DFT results

Zn₃PtRh₂U₃ [P6̄2m] / r2SCAN (remark: the magnetic order is undecided) / largest atomic moment: 2.09 μB / magnetisation: 0.00 T / size of the spin polarisation at Fermi level: 0.0 % / lead of parallel spins over the best other order: -3 meV per magnetic atom
RhPt₂NaO₆ [R3] / r2SCAN / density: 7.30 g/cm³ / energy above competing phases: 34 meV/atom / cohesive energy: 4.41 eV/atom
Au₂AgKSe₂ [P2/c] / HSE06 / calculated band gap: 2.22 eV
Fe₄Sr₃Li₂O₁₁ [Cmmm] / r2SCAN+U / volume: 11.1 Å³ per atom
ordered LaI₂.₂₅Br₀.₇₅ [P1] / PBEsol / magnetic moment: 0.00 μB per atom
ZrCs₂As₂ [Ibam] / r2SCAN+rVV10 / density: 4.26 g/cm³ / cohesive energy: 3.62 eV/atom
BaICl [Pnma] / r2SCAN+rVV10 / calculated least direct gap: 4.06 eV
ordered TlAgTe₀.₅S₀.₅ [Pm] / HSE06 / calculated band gap: 0.77 eV
NaEuO₅S [Cmme] / the free ion's multiplets / free f ion's effective moment at 300 K: 3.1 μB
InPt₂Y [P6₃/mmc] / r2SCAN / bulk modulus: 135 GPa
ilmenite-type ZnGeO₃ [R3̄] / HSE06 / formation energy: -1.64 eV per atom
Cr₃P [I4̄], no spin / PBE / formation energy: -0.35 eV per atom; vs measured: Cr3P (I-4): formation enthalpy -184.2 kJ/mol (powder, 298.15 K, Knudsen effusion and DSC)